We ran r2SCAN on PbCl$_2$ (Fm$\bar{3}$m) and found that its lattice constant a is 7.001 Å.
We ran PBEsol on $\mathrm{Al_{Cd}}$ (site 3 of 6) in Cd$_2$SSe (P3m1) (1 in 18) and found that its lattice constant a is 4.215 Å, its lattice constant c is 20.55 Å, its mean distance from the doped site to its 4 nearest neighbours is 2.343 Å and its change in volume per atom is -0.489 %.
When Ge substituting for B in AlBN2 (P3m1) (under -1% of biaxial strain in the (0001) plane, 1 in 9) is calculated with PBEsol, the lattice constant a is 2.823 Å, the lattice constant c is 4.743 Å, the mean distance from the doped site to its 4 nearest neighbours is 1.939 Å and the change in volume per atom is 1.311 %.
We ran PBEsol on $\mathrm{Bi_{Te}}$ in Cd$_3$ZnSe$_3$Te (P3m1) (1 in 4) and found that its lattice constant a is 4.288 Å, its lattice constant c is 14.21 Å, its mean distance from the doped site to its 4 nearest neighbours is 2.716 Å and its change in volume per atom is 0.388 %.
We ran PBEsol on $\mathrm{Zr_{Hf}}$ in C49 HfSi$_2$ (25% Zr) and found that its lattice constant a is 3.657 Å, its lattice constant b is 14.42 Å, its lattice constant c is 3.641 Å, its mean distance from the doped site to its 10 nearest neighbours is 2.776 Å and its change in volume per atom is 0.618 %.
When $\mathrm{Ti_{Nb}}$ in SbNbS$_4$ (P3m1) (1 in 4) is calculated with PBE+D3(BJ), the lattice constant a is 3.504 Å, the lattice constant c is 11.68 Å, the mean distance from the doped site to its 6 nearest neighbours is 2.468 Å and the change in volume per atom is -0.047 %.
We ran PBE+D3(BJ) on $\mathrm{Pb_{Ga}}$ (site 2 of 4) in In$_4$Ga$_4$SSe$_7$ (Pm) (25% Pb) and found that its lattice constant a is 6.894 Å, its lattice constant b is 3.937 Å, its lattice constant c is 16.44 Å, its mean distance from the doped site to its 4 nearest neighbours is 2.812 Å and its change in volume per atom is 5.132 %.
We ran PBE on Zn substituting for Li (9-fold site) in Na3Li3Bi2 (P-6m2) (16.7% Zn) and found that its lattice constant a is 5.203 Å, its lattice constant c is 9.241 Å, its mean distance from the doped site to its 9 nearest neighbours is 3.251 Å and its change in volume per atom is 0.839 %.
We ran PBE on $\mathrm{Cl_{N}}$ (site 1 of 2) in HfZr$_2$CN$_2$ (Imm2) (10% Cl) and found that its lattice constant a is 3.300 Å, its lattice constant b is 4.652 Å, its lattice constant c is 9.926 Å, its mean distance from the doped site to its 6 nearest neighbours is 2.547 Å and its change in volume per atom is 3.265 %.
When $\mathrm{Ge_{Si}}$ in NaAlSi (P4/nmm) (1 in 8) is calculated with r2SCAN, the lattice constant a is 4.111 Å, the lattice constant c is 7.310 Å, the mean distance from the doped site to its 4 nearest neighbours is 2.598 Å and the change in volume per atom is 0.280 %.
We ran r2SCAN on ReO3-type WO$_3$ and found that its lattice constant a is 3.808 Å, its density is 6.973 g/cm³, its mean distance to the nearest neighbour is 1.904 Å and its mean distance from O to its 2 nearest neighbours is 1.904 Å. Experiment gives WO3 (Pm-3m) a = 3.772 Å (powder). Experiment gives WO3 (α) a density of 7.29 g/cm³ (theoretical (X-ray) density).
When $\mathrm{Ga_{Sn}}$ in rock-salt SnTe (1 in 16) is calculated with PBEsol, the lattice constant a is 6.262 Å, the mean distance from the doped site to its 6 nearest neighbours is 3.104 Å and the change in volume per atom is -0.722 %.
We ran LDA on Nb substituting for Mo in Mo (Im-3m) (1 in 32) and found that its lattice constant a is 3.114 Å, its mean distance from the doped site to its 8 nearest neighbours is 2.713 Å and its change in volume per atom is 0.366 %.
When $\mathrm{Sn_{Zn}}$ in MgZnO$_2$ (P$\bar{4}$m2) (1 in 8) is calculated with PBE, the lattice constant a is 3.309 Å, the lattice constant c is 4.624 Å, the mean distance from the doped site to its 4 nearest neighbours is 2.236 Å and the change in volume per atom is 3.348 %.
When Ru (Fm-3m) is calculated with PBE, the lattice constant a is 3.808 Å.
When $\mathrm{Sb_{Zn}}$ in Mg$_5$ZnO$_6$ (P2/m) (1 in 4) is calculated with PBE, the lattice constant a is 5.291 Å, the lattice constant b is 3.047 Å, the lattice constant c is 7.508 Å, the mean distance from the doped site to its 6 nearest neighbours is 2.297 Å and the change in volume per atom is 4.198 %.
When $\mathrm{N_{O}}$ (next to 1 Si) in HfNbSiGeO$_8$ (I$\bar{4}$m2) (12.5% N) is calculated with LDA, the lattice constant a is 6.519 Å, the lattice constant c is 6.061 Å, the mean distance from the doped site to its nearest neighbour is 1.686 Å and the change in volume per atom is -0.544 %.
We ran PBEsol on low cristobalite (SiO$_2$) and found that its lattice constant a is 5.023 Å, its lattice constant c is 7.001 Å, its density is 2.259 g/cm³, its mean distance to the nearest neighbour is 1.616 Å and its shortest distance between two atoms is 1.616 Å. Measurements on it find a = 4.969, c = 6.925 Å (α-cristobalite) and a density of 2.3 g/cm³ (low cristobalite, 296 K).
We ran r2SCAN on $\mathrm{Sn_{Sb}}$ in SrHfSb$_2$Te$_2$ (P4mm) (1 in 8) and found that its lattice constant a is 4.248 Å, its lattice constant c is 9.491 Å, its mean distance from the doped site to its 6 nearest neighbours is 3.058 Å and its change in volume per atom is -0.242 %.
We ran PBEsol on TaNbN (P3m1) and found that its lattice constant a is 3.100 Å, its lattice constant c is 4.801 Å, its density is 11.96 g/cm³, its mean distance to the nearest neighbour is 2.152 Å and its shortest distance between two atoms is 2.147 Å.
When a (10-10) film of GaSb (about 8 Å thick) is calculated with PBEsol, the lattice constant a is 4.307 Å, the lattice constant b is 7.097 Å, the mean distance to the nearest neighbour is 2.612 Å and the height between the outermost atoms is 5.586 Å.
We ran PBE on ScGaAl2O6 (R3) and found that its lattice constant a is 5.088 Å and its lattice constant c is 13.53 Å.
We ran PBE on $\mathrm{Cu_{Ni}}$ (site 1 of 3) in FeNi$_5$O$_6$ (C2/m) (1 in 10) (remark: not the ground state) and found that its lattice constant a is 15.72 Å, its lattice constant b is 2.972 Å, its lattice constant c is 5.238 Å, its mean distance from the doped site to its 6 nearest neighbours is 2.190 Å and its change in volume per atom is 0.155 %.
When WMo$_3$N$_4$ (P$\bar{6}$m2) is calculated with PBE, the lattice constant a is 2.861 Å and the lattice constant c is 11.46 Å.
We ran PBE on $\mathrm{Cl_{O}}$ (site 2 of 3) in thortveitite-type Cd$_2$As$_2$O$_7$ (1 in 21) and found that its lattice constant a is 7.267 Å, its lattice constant b is 8.996 Å, its lattice constant c is 5.141 Å, its mean distance from the doped site to its 2 nearest neighbours is 2.862 Å and its change in volume per atom is 3.529 %.
When $\mathrm{F_{O}}$ (4-fold site) in Sr$_2$ZrTiO$_6$ (I4/m) (16.7% F) is calculated with PBEsol, the lattice constant a is 5.662 Å, the lattice constant c is 8.151 Å, the mean distance from the doped site to its 2 nearest neighbours is 2.191 Å and the change in volume per atom is 2.705 %.
When $\mathrm{Ge_{As}}$ (site 2 of 3) in Ga$_4$NAs$_3$ (Cm) (16.7% Ge) is calculated with r2SCAN, the lattice constant a is 12.69 Å, the lattice constant b is 3.716 Å, the lattice constant c is 6.714 Å, the mean distance from the doped site to its 4 nearest neighbours is 2.465 Å and the change in volume per atom is -0.088 %.
When $\mathrm{Si_{N}}$ in rock-salt ScN (1 in 16) is calculated with PBE, the lattice constant a is 4.582 Å, the mean distance from the doped site to its 6 nearest neighbours is 2.456 Å and the change in volume per atom is 4.322 %.
When Mo2CoS4 (C2/m) is calculated with PBE, the lattice constant a is 12.38 Å, the lattice constant b is 3.202 Å, the lattice constant c is 5.920 Å, the density is 5.902 g/cm³, the mean distance to the nearest neighbour is 2.332 Å and the β of the conventional cell is 114.7 °. Experimentally, it has a = 13.091, b = 3.277, c = 5.897 Å (diffraction, on the paper's own axes).
When TiSiO$_4$ (Cmmm) is calculated with r2SCAN, the lattice constant a is 6.223 Å, the lattice constant b is 6.292 Å, the lattice constant c is 2.794 Å, the density is 4.249 g/cm³, the mean distance to the nearest neighbour is 1.822 Å and the shortest distance between two atoms is 1.799 Å.
We ran PBE+D3(BJ) on ε-InSe and found that its lattice constant a is 4.025 Å, its lattice constant c is 16.56 Å, its density is 5.542 g/cm³, its mean distance to the nearest neighbour is 2.655 Å and its mean spacing of the layers is 8.278 Å. Experimentally, InSe (P-6m2) has a = 4.005, c = 16.64 Å (X-ray diffraction). Experimentally, InSe (phase not stated) has a density of 5.55 g/cm³.
When orthorhombic NiGe is calculated with PBE, the lattice constant a is 5.407 Å, the lattice constant b is 3.477 Å, the lattice constant c is 5.828 Å, the density is 7.962 g/cm³, the mean distance to the nearest neighbour is 2.353 Å and the shortest distance between two atoms is 2.353 Å. Experimentally, it has a = 5.4, b = 3.45, c = 5.85 Å (powder, X-ray diffraction, on the paper's own axes).